{"formula": "Cd3ZnHgSeTe4", "sg": "C222", "xc": "DFT-PBE", "calculated band gap [eV]": 0.23}
{"formula": "Al3BP2As2", "sg": "Pmm2", "xc": "DFT-PBE", "remark": "without LO-TO splitting", "highest zone-center phonon [cm-1]": 591}
{"formula": "BiSbS3", "case": "two-dimensional crystal, strained +0.8% along both in-plane axes", "xc": "DFT (LDA)", "energy relative to the unstrained cell [meV/atom]": 1.100, "mean in-plane stress, positive in tension [N/m]": 0.822}
{"formula": "Tl2O", "case": "two-dimensional crystal, strained +1.5% along both in-plane axes", "xc": "DFT-PBEsol", "electron affinity [eV]": 4.02}
{"formula": "Gd2FeIn8", "sg": "P4/mmm", "xc": "PBE+U", "calculated gap between filled and empty bands at the mesh's k-points, which can be wider than the band gap (0 if under 0.1 eV) [eV]": 0.00}
{"formula": "CdZnSe2", "sg": "P63mc", "case": "+3% biaxial strain in the (0001) plane", "xc": "DFT-PBEsol", "remark": "without LO-TO splitting", "highest zone-center phonon [cm-1]": 226}
{"formula": "FeNiCdZn", "sg": "Pmm2", "xc": "revPBE", "magnetic moment [μB/atom]": 0.76}
{"formula": "HfZrGe2O8", "sg": "I-4", "case": "(001) plane strained biaxially by -2.25%", "xc": "DFT-PBE", "energy relative to the unstrained cell [meV/atom]": 16.21, "mean in-plane stress, positive in tension [GPa]": -10.82}
{"formula": "SnNbSe2Te2", "sg": "P3m1", "xc": "PBE+D3(BJ)", "density of states within about 0.2 eV of the Fermi level [states/eV per atom]": 0.756}
{"formula": "Ba3Nb2SnO9", "sg": "P4/mmm", "xc": "DFT-PBEsol", "density [g/cm³]": 6.939, "mean distance to the nearest neighbour [Å]": 2.208, "lattice constant a [Å]": 4.084, "lattice constant c [Å]": 12.35, "mean distance from the Nb site to its 6 nearest neighbours [Å]": 2.041}
{"formula": "Ga3NP2", "sg": "P3m1", "xc": "DFT-PBEsol", "volume [Å³/atom]": 17.1}
{"formula": "VFeC", "sg": "P3m1", "case": "uniaxial [0001] strain of +1.6%, laterally clamped", "xc": "DFT-PBEsol", "mean distance to the nearest neighbour [Å]": 1.934, "shortest distance from C to its first shell of neighbours [Å]": 1.902, "longest distance from C to its first shell of neighbours [Å]": 1.999}
{"formula": "Ba2FeNbO6", "sg": "P4/mmm", "case": "under uniaxial strain of +2% in the [100] direction", "xc": "CHGNet 0.3.0 (machine-learned potential)", "remark": "not the ground state", "volume [Å³/atom]": 14.1}
{"formula": "K2CuAs", "sg": "Cmcm", "case": "(001) plane strained biaxially by -0.75%", "xc": "PBE0", "calculated smallest direct gap [eV]": 2.570}
{"formula": "Ga2Al2SnO8", "sg": "C2/m", "case": "(100) plane strained biaxially by -1%", "xc": "r²SCAN+D3(BJ)", "calculated band gap [eV]": 3.86}
{"formula": "Ni2Ge", "sg": "P63/mmc", "case": "at 20 gigapascals", "xc": "DFT-PBE", "change in volume [%]": -8.651}
{"formula": "Y2NF2Br", "sg": "P-6m2", "case": "at 3 gigapascals", "xc": "PET-OMAD-S (machine-learned potential)", "volume [Å³/atom]": 16.8}
{"formula": "Ta2Mo2CN3", "sg": "C2/m", "xc": "DFT-r2SCAN", "calculated band gap [eV]": 0.00}
{"formula": "Si7C4Ge3", "sg": "Cm", "xc": "DFT-PBE", "lattice constant a [Å]": 25.16, "lattice constant b [Å]": 3.357, "lattice constant c [Å]": 4.876, "density [g/cm³]": 3.800, "mean distance to the nearest neighbour [Å]": 2.019, "β of the conventional cell [°]": 101.0}
{"formula": "C15 HfW2", "xc": "SevenNet-l3i5 (machine-learned potential)", "remark": "without LO-TO splitting", "highest zone-center phonon [cm-1]": 245}
{"formula": "Ag2Cu3NiSn2", "sg": "Pm", "xc": "DFT-PBE", "volume [Å³/atom]": 16.0}
{"formula": "In2GaAlSb4", "sg": "Pmm2", "case": "(001) plane strained biaxially by -1%", "xc": "DFT-PBEsol", "volume [Å³/atom]": 31.3}
{"formula": "Ti6ZnSb", "sg": "P-6m2", "case": "at 7.5 GPa", "xc": "DFT-PBE", "volume [Å³/atom]": 16.1}
{"formula": "ScGe2GaTe5", "sg": "P3m1", "case": "(0001) plane strained biaxially by +2%", "xc": "rVV10", "remark": "doubtful", "energy relative to the unstrained cell [meV/atom]": 3.495}
{"formula": "rock salt SnS", "sg": "Fm-3m", "xc": "RPBE", "volume [Å³/atom]": 25.7, "measured": "volume = 24.39 Å³/atom (diffraction)"}
{"formula": "ZnSiO3", "sg": "Cm", "xc": "PBE+D3(BJ)", "volume [Å³/atom]": 10.1, "measured": "ZnSiO3 (C2/c): volume = 11.05 Å³/atom (diffraction)"}
{"formula": "CoCdB2", "sg": "Amm2", "case": "at 5 gigapascals", "xc": "DFT-PBEsol", "lattice constant a [Å]": 2.923, "lattice constant b [Å]": 2.705, "lattice constant c [Å]": 10.46, "density [g/cm³]": 7.747, "mean distance to the nearest neighbour [Å]": 2.002, "shortest distance from Cd to its first shell of neighbours [Å]": 2.619}
{"formula": "PtPd2Ni3Si3", "sg": "Amm2", "case": "-1.6% biaxial strain in the (010) plane", "xc": "DFT-PBE", "longest distance from Si to its first shell of neighbours [Å]": 2.567, "strain normal to the (010) plane [%]": 2.018}
{"formula": "Ba2TiZrO6", "sg": "P4mm", "xc": "PBE0", "calculated band gap [eV]": 4.70, "measured": "Ba2TiZrO6 (alloy, Pm-3m): band gap = 3.3 eV (diffuse reflectance)"}
{"formula": "Co2PtPd", "sg": "P4mm", "case": "(110) plane strained biaxially by -2.4%", "xc": "EAM (force field)", "volume [Å³/atom]": 12.8}
{"formula": "Zr2Se3Te", "sg": "Cm", "case": "(100) plane strained biaxially by -1%", "xc": "PBE+D3(BJ)", "remark": "doubtful", "density of states within about 0.2 eV of the Fermi level [states/eV per atom]": 0.175}
{"formula": "Hg3Zn3S5Se", "sg": "P3m1", "xc": "Stillinger-Weber (force field)", "shear modulus (Hill average) [GPa]": 27.14, "Young's modulus (Hill average) [GPa]": 73.15, "elastic constant C11 [GPa]": 117.6, "elastic constant C12 [GPa]": 61.57, "elastic constant C13 [GPa]": 59.04, "elastic constant C33 [GPa]": 126.1}